DFT results

| compound | symmetry | theory | average volume per atom [Å^3/atom] | observed |
|---|---|---|---|---|
| Nb₅In₂Te₂ (niobium indium telluride) | I4/mmm, no. 139 | PBEsol | 21.1 | - |
| Y6Ti21C26 | Fm-3m | r2SCAN | 11.5 | - |
| Sc₂Zr₂Tl₂C₃ (scandium zirconium thallium carbide) | P3̄m1, no. 164 | r2SCAN | 16.9 | - |
| LiCuMg10Zn16Te27 | R3m | r2SCAN | 29.9 | - |
| Li₈Sr₃Ca₃CuP₃N₁₂ | P2₁, no. 4 | HSE06 | 12.3 | - |
| YHfN₂ (yttrium hafnium nitride) | R3̄m, no. 166 | r2SCAN | 12.9 | - |
| rock-salt cerium nitride | - | r2SCAN | 16.4 | volume 15.73 Å³/atom (diffraction) |
| ScZrC (scandium zirconium carbide) | Pmmn, no. 59 | r2SCAN | 17.4 | - |